Calculated properties

(001)-oriented KNO<sub>2</sub> surface (#14), film 10.1 angstroms in thickness by HSE06 → calculated lowest direct bandgap 4.601 eV
TiP<sub>2</sub>O<sub>6</sub>F<sub>2</sub> (#147), sheet, 2-layer-thick film by HSE06+D3 → calculated lowest direct bandgap 4.893 eV
(100)-oriented CsK<sub>2</sub>AsO<sub>4</sub> surface (#121), film 9.6 angstroms in thickness by r2SCAN+D3(BJ) → calculated lowest direct bandgap 3.705 eV
MgZn<sub>3</sub>O<sub>4</sub> (#139) by mBEEF → calculated lowest direct bandgap 3.350 eV [measured: Mg0.25Zn0.75O (alloy, wurtzite, P63mc): band gap = 3.8 eV (film, 300 K, optical absorption)]